Calculated properties

When tetragonal ScHf4N5 [I4/m, tetragonal] (-1% uniaxial strain along [110]) is calculated with GGA-PBE, the average volume per atom is 11.5 Å^3/atom.
We ran GGA-PBEsol on tetragonal CdO (cadmium(II) oxide) [P42/mnm, tetragonal] and found that its average volume per atom is 17.0 Å^3/atom. Experimentally, CdO (Fm-3m) has a volume of 12.94 Å³/atom (diffraction).
When PbSnAs2 [R3m] is calculated with LDA, the average volume per atom is 31.7 Å^3/atom.
We ran r²SCAN on orthorhombic Au7Ag [Pmmm, orthorhombic] (-0.75% uniaxial strain along [001]) and found that its average volume per atom is 17.5 Å^3/atom.
When orthorhombic Cu2NiSn [Amm2, orthorhombic] (+2.25% uniaxial strain along [100]) is calculated with PET-OMAD-S (machine-learned potential), the average volume per atom is 13.3 Å^3/atom. Experimentally, unstrained Cu2NiSn (Fm-3m) has a volume of 13.26 Å³/atom (diffraction).
We ran PET-OMat-S (machine-learned potential) on trigonal Zn4SSe2Te [P3m1, trigonal] (+2.4% biaxial strain in the (0001) plane) and found that its average volume per atom is 25.1 Å^3/atom.
We ran r2SCAN+D3(BJ) on monoclinic InB3N4 [C2/m, monoclinic] and found that its average volume per atom is 10.4 Å^3/atom.
When hexagonal WMoS2Te2 [P-6m2, hexagonal] is calculated with rev-vdW-DF2, the average volume per atom is 21.3 Å^3/atom.
We ran PET-OMat-S (machine-learned potential) on monoclinic Co3Ni2Si10 [C2/m, monoclinic] (-3% uniaxial strain along [100]) and found that its average volume per atom is 12.8 Å^3/atom.
When half-Heusler lithium zinc phosphide is calculated with PET-OMAD-S (machine-learned potential), the average volume per atom is 15.2 Å^3/atom. In experiments on it, the volume is 16.08 Å³/atom (diffraction).
When trigonal In3GaSe2S2 [P3m1, trigonal] (-1.2% biaxial strain in the (0001) plane) is calculated with PET-OMat-S+D3(BJ) (machine-learned potential), the average volume per atom is 26.2 Å^3/atom.
We ran SevenNet-l3i5+D3(BJ) (machine-learned potential) on HfZr2TiO8 [I-42m] (+1.5% uniaxial strain along [100]) and found that its average volume per atom is 11.2 Å^3/atom.
We ran GFN1-xTB (tight binding) on trigonal W2Mo2S7Se [P3m1, trigonal] and found that its average volume per atom is 17.5 Å^3/atom.
We ran GGA-PBE on monoclinic Ta2Nb2CN3 [Cm, monoclinic] (+3% uniaxial strain along [100]) and found that its average volume per atom is 11.1 Å^3/atom.
When hexagonal MoSeTe [P-6m2, hexagonal] (-1.5% biaxial strain in the (0001) plane) is calculated with LDA, the average volume per atom is 21.2 Å^3/atom.
When orthorhombic NaV2O5 [Pmmn, orthorhombic] (at 6 GPa) is calculated with PET-OMat-S (machine-learned potential), the average volume per atom is 11.1 Å^3/atom. Experimentally, NaV2O5 (Pmmn) at ambient pressure has a volume of 12.25 Å³/atom (295 K, diffraction).
When ZnMn3O7 [R-3] (+1% biaxial strain in the (0001) plane) is calculated with MACE-MPA-0 (machine-learned potential), the average volume per atom is 11.5 Å^3/atom.
When orthorhombic tridymite (SiO2) [C2221] is calculated with LDA, the average volume per atom is 12.8 Å^3/atom. When it is measured, the volume is 15.08 Å³/atom (diffraction).
We ran rVV10 on trigonal GeIn3SbS7 [P3m1, trigonal] and found that its average volume per atom is 23.3 Å^3/atom.
We ran SevenNet-0 (machine-learned potential) on rhombohedral YAlO3 (yttrium monoaluminate) [R-3c, rhombohedral] and found that its average volume per atom is 10.4 Å^3/atom. Experimentally, YAlO3 (P63/mmc) has a volume of 12.34 Å³/atom (diffraction).
When HfSnS4 [P-3m1] (-1.2% biaxial strain in the (0001) plane) is calculated with PET-OMat-S+D3(BJ) (machine-learned potential), the average volume per atom is 21.7 Å^3/atom.
When rhombohedral In4GaSb2As3 [R3m, rhombohedral] is calculated with GGA-PBE, the average volume per atom is 31.2 Å^3/atom.
When hexagonal MgLiP [P-62m, hexagonal] is calculated with GGA-PBE, the average volume per atom is 15.9 Å^3/atom.
We ran LDA on tetragonal SbF4I [P4/nmm, tetragonal] and found that its average volume per atom is 17.6 Å^3/atom.
When monoclinic Zr3TiN2 [Pm, monoclinic] (-2.4% biaxial strain in the (010) plane) is calculated with PET-MAD-S 1.6 (machine-learned potential), the average volume per atom is 14.6 Å^3/atom.
When ScP2 [P6/mmm] is calculated with GGA-PBE, the average volume per atom is 16.8 Å^3/atom.
When trigonal Ag3Cu4Al3 [P3m1, trigonal] (+3% biaxial strain in the (0001) plane) is calculated with EAM (force field), the average volume per atom is 15.5 Å^3/atom.
When L10 PtPd [P4/mmm] is calculated with EAM (force field), the average volume per atom is 14.7 Å^3/atom.
We ran PET-OMat-S+D3(BJ) (machine-learned potential) on orthorhombic AlGa2N3 [Cmc21, orthorhombic] (+2.4% uniaxial strain along [010]) and found that its average volume per atom is 11.3 Å^3/atom.
When Cs3Bi [Fm-3m] is calculated with GGA-PBEsol, the average volume per atom is 48.6 Å^3/atom.
When trigonal CrSSe [P3m1, trigonal] (+0.5% biaxial strain in the (0001) plane) is calculated with rev-vdW-DF2, the average volume per atom is 18.4 Å^3/atom.
We ran GGA-PBEsol on hexagonal LiI (lithium iodide) [P63mc, hexagonal] and found that its average volume per atom is 31.8 Å^3/atom. When LiI (Fm-3m) is measured, the volume is 27.00 Å³/atom (diffraction).